Experimentally, GaS (P63/mmc) has a band gap of 2.53 eV (beta polytype, hexagonal, 300 K, photomodulated reflectance). With DFT-HSE06, we obtain for beta-gallium(II) sulfide in P6_3/mmc a calculated energy gap of 2.40 eV.
Calculations on monoclinic Cu2SiSe3 in Cc with DFT-HSE06 yield a calculated energy gap of 1.01 eV.
With DFT-r2SCAN, we obtain for orthorhombic Ca4MgTe2Se3 in Imm2 a magnetic moment of 0.00 μB/atom.
Calculations on HfPt7 in Fm-3m with DFT-r2SCAN yield a magnetic moment of 0.00 μB/atom.